Calculated properties

K2ZnO2 (space group Ibam), neutral Zn vacancy
functional: r²SCAN
change in total supercell magnetisation on introducing a vacancy: 1.99 μ_B

cubic pyrochlore Y2Ge2O7
functional: r²SCAN
D_calc: 5.93 g/cm^3
formation energy with respect to competing phases: -48 meV per atom
atomization energy per atom: 6.12 eV atom⁻¹

Al2O3: α-Al2O3 with 1 C and 2 Ga added, and 1 Al and 1 O removed, in charge state −1, structure 12e3c4
functional: PBEsol
energy change from the start: -0.68 eV

C-doped h-BN under an applied strain of (−0.5, +2)% with dopants on B sites (0,0), (0,1), (1,0), (1,1) and N sites (0,-1), (0,0), (1,-1), (1,0)
functional: HSE06
zero-phonon line (ZPL): 2.017 eV
spontaneous emission lifetime: 4.52 ns
change in permanent dipole moment Δμ: 4.55 D
triplet energy ET: 1.52 eV

SbO(PO4) (space group No. 15)
functional: r²SCAN
average volume per atom: 12.5 Å³ per atom
experiment: volume = 12.35 Å³/atom (diffraction)

InOBr (space group No. 59)
functional: r2SCAN+rVV10
calculated min. direct gap: 2.85 eV

monoclinic YBO3
functional: r²SCAN
average volume per atom: 10.9 Å³ per atom
experiment: YBO3 (Cmcm): volume = 10.89 Å³/atom (diffraction)

ScZrF7 (space group No. 65)
functional: r²SCAN
formation enthalpy: -4.10 eV atom⁻¹